When Ga₆N₂SbAs₃ (space group P1) is calculated with HSE06, the cell volume per atom is 19 Å³/atom.

When Ge₄Si₃C (space group Pm) (biaxial ε∥ = -2.4%, (100) plane) is calculated with PBEsol, the cell volume per atom is 18 Å³/atom.

We ran PBEsol on Sc₂GaAlN₄ (space group P2/m) (uniaxial strain ∥ [100]: +1%) and found that its cell volume per atom is 10 Å³/atom.

When BeCdGeS2O2 (space group C2) is calculated with SCAN0, the cell volume per atom is 16 Å³/atom.

When CuZr2Sb3 (space group P-4m2) is calculated with LDA, the cell volume per atom is 21 Å³/atom. In the lab, it shows a volume of 22.51 Å³/atom (diffraction).

We ran Stillinger-Weber (force field) on CdZn₃S₃Se (space group R3m) and found that its cell volume per atom is 22 Å³/atom.

We ran PBEsol on RhBiSe (space group P213) and found that its cell volume per atom is 21 Å³/atom.

We ran PBEsol+D3(BJ) on zinc germanate (Zn₂GeO₄) (space group I4̄2m) and found that its cell volume per atom is 13 Å³/atom. Experimentally, Zn2GeO4 (R-3) has a volume of 13.41 Å³/atom (diffraction).

When YScF₆ (space group Fm3̄m) is calculated with r²SCAN, the cell volume per atom is 18 Å³/atom.

When TaNb2N3 (space group P63/mmc) is calculated with vdW-DF3-opt2, the cell volume per atom is 11 Å³/atom.

When Hf₂ZrCo₃Zn₃In₃ (space group Imm2) is calculated with r2SCAN+rVV10, the cell volume per atom is 16 Å³/atom.

When HfCuSn (space group P6₃mc) (uniaxial strain ∥ [11̄00]: +2%) is calculated with r²SCAN, the cell volume per atom is 18 Å³/atom.

We ran TM on RbCdP (space group P4/nmm) and found that its cell volume per atom is 27 Å³/atom.

When MgYScHfO₆ (space group R3) (biaxial ε∥ = -1.2%, (0001) plane) is calculated with PBEsol, the cell volume per atom is 12 Å³/atom.

When tungsten dioxide (WO₂) (space group Fm3̄m) (at 5 GPa) is calculated with PBEsol, the cell volume per atom is 10 Å³/atom. Experiment gives WO2 (P21/c) at ambient pressure a volume of 11.09 Å³/atom (diffraction).

When ditantalum silicide (Ta₂Si) (space group I4/mcm) (uniaxial strain ∥ [100]: +1.2%) is calculated with HISS, the cell volume per atom is 16 Å³/atom.

When HfCuSi₂ (space group P4/nmm) (biaxial ε∥ = -2.4%, (001) plane) is calculated with r²SCAN, the cell volume per atom is 15 Å³/atom.

When RuRh₃ (space group Cmmm) is calculated with PET-MAD-S 1.6 (machine-learned potential), the cell volume per atom is 14 Å³/atom.

We ran r²SCAN on magnesium orthogermanate (Mg₂GeO₄) (space group Fddd) and found that its cell volume per atom is 11 Å³/atom. Experimentally, Mg2GeO4 (Fd-3m) has a volume of 10.01 Å³/atom (diffraction).

We ran HSE06 on Ga₄AlN₂As₃ (space group R3m) and found that its cell volume per atom is 18 Å³/atom.

We ran PBEsol on TaVIr₂O₈ (space group Immm) and found that its cell volume per atom is 11 Å³/atom.

We ran SevenNet-l3i5 (machine-learned potential) on Pt₅GaP (space group P4/mmm) (uniaxial strain ∥ [110]: -3%) and found that its cell volume per atom is 15 Å³/atom.

We ran PBEsol+D3(BJ) on Ca₂Al₂Se₅ (space group P3̄m1) and found that its cell volume per atom is 24 Å³/atom.

When Sn₂GePb₅ (space group Pm) (biaxial ε∥ = +1.5%, (001) plane) is calculated with PBEsol, the cell volume per atom is 38 Å³/atom.

When BeZnTe₂ (space group R3m) (biaxial ε∥ = -1.2%, (0001) plane) is calculated with mBEEF, the cell volume per atom is 25 Å³/atom.

We ran PBEsol on Hf₂SnSiO₈ (space group Cmm2) and found that its cell volume per atom is 11 Å³/atom.

When CsK₂RbAu₂P₂ (space group Pm) (biaxial ε∥ = +2%, (001) plane) is calculated with r²SCAN, the cell volume per atom is 31 Å³/atom.

When Ga2TeSe (space group R3m) (+3% biaxial strain in the (0001) plane) is calculated with optB88-vdW, the cell volume per atom is 30 Å³/atom.

We ran PBEsol on B1 zirconium nitride (biaxial ε∥ = -1.6%, (110) plane) and found that its cell volume per atom is 12 Å³/atom. Experimentally, unstrained ZrN (Fm-3m) has a volume of 11.99 Å³/atom (diffraction).

When Ba2BiTaO6 (space group C2/m) is calculated with HSE06, the cell volume per atom is 16 Å³/atom.

When AcScTeO₆ (space group P312) (uniaxial strain ∥ [0001]: -1%) is calculated with MACE-MPA-0+D3(BJ) (machine-learned potential), the cell volume per atom is 15 Å³/atom.

We ran r2SCAN+D3(BJ)-ATM on Ta₃WO₆ (space group R3) and found that its cell volume per atom is 11 Å³/atom.